PaGe2Si [P4/mmm]
functional: DFT-r2SCAN
E_form: -0.4 eV per atom

La2Pt4InPb [P-3m1]
functional: DFT-r2SCAN
B0: 110 GPa

Ba13Bi2Pd2 [Immm]
functional: DFT-PBE
mean atomic volume: 48 Å3/atom

AsCo4Fe2Si [P4/mmm]
functional: DFT-r2SCAN
calculated density: 8.15 g/cm3
energy relative to competing phases: 95 meV atom⁻¹
cohesive energy per atom: 4.69 eV per atom
N(EF): 0.32 per eV per atom

LuNaO2 [R-3m]
functional: DD-r2SCANH with spin-orbit coupling
offset of the lowest direct gap above the band gap computed with DD-r²SCANH: 0.00 eV

Ag2AuTi [P4/nmm]
functional: DFT-r2SCAN
calculated density: 11.18 g/cm3
energy relative to competing phases: 49 meV atom⁻¹
cohesive energy per atom: 3.65 eV per atom
N(EF): 0.39 per eV per atom

Cl2CuOSr [C2/c]
functional: DFT-r2SCAN
magnetic moment: 0.0 Bohr magnetons per atom

RbBiS2 [R-3m]
functional: DFT-PBE
mean atomic volume: 29 Å3/atom

half-Heusler PtSnTi
functional: DFT-r2SCAN
calculated density: 10.14 g/cm3
cohesive energy per atom: 5.48 eV per atom

CoF4Mn [P2/m]
functional: r2SCAN+U
calculated density: 4.20 g/cm3

LaTaO4 (lanthanum tantalate) [I41/amd]
functional: DFT-r2SCAN
mean atomic volume: 17 Å3/atom
observed: LaTaO4 (Cmc21): volume = 13.70 Å³/atom (diffraction)

BrH2MgP [P2221]
functional: derived from G0W0 with the Bethe-Salpeter equation (from r2SCAN)
theoretical absolute deviation of the optical gap from 4.4 eV: 0.31 eV

Cs2O9Os2 [Cm]
functional: DFT-r2SCAN
magnetic moment: 0.0 Bohr magnetons per atom

ZrNF [R-3m]
functional: DFT-HSE06
theoretical band-gap energy: 3.4 eV

Na2SO4 (sodium sulphate) [I-4]
functional: DFT-PBE
mean atomic volume: 16 Å3/atom
observed: Na2SO4 (Cmcm): volume = 12.57 Å³/atom (diffraction)

beta-InCl [Cmcm]
functional: DFT-PBE
calculated density: 3.98 g/cm3
energy relative to competing phases: -23 meV atom⁻¹
cohesive energy per atom: 2.74 eV per atom
observed: density = 4.18 g/cm³ (red, 298 K); InCl (P213): cohesive energy = 2.95 eV per atom

Mn3OsH [P63/mmc]
functional: DFT-r2SCAN
E_form: 0.0 eV per atom

NaCuMn2S3 [Fmmm]
functional: DFT-PBE
mean atomic volume: 20 Å3/atom

BiSbTeSe2 [R-3m]
functional: DFT-HSE06
theoretical smallest valence-to-conduction band separation at the same k-point: 0.09 eV
observed: BiSbTeSe2 (alloy, R-3m): band gap = 0.16 eV (300 K, onset of infrared transmittance)

GeLi [I41/a]
functional: DFT-PBE
mean atomic volume: 17 Å3/atom
observed: volume = 17.23 Å³/atom (293 K, diffraction)

As7Rb3 [P-1]
functional: DFT-HSE06
theoretical band-gap energy: 2.1 eV

PbOs2O6 [P-31m], transition: Néel
functional: r2SCAN linear response, Monte Carlo
Néel point calculated by the linear-response method: 412 K

Cu2TeTi6 [Fmmm]
functional: r2SCAN+rVV10
mean atomic volume: 16 Å3/atom

Cu2SrTe4Th [C2/m]
functional: HSEsol
theoretical smallest valence-to-conduction band separation at the same k-point: 1.26 eV
calculated density: 6.70 g/cm3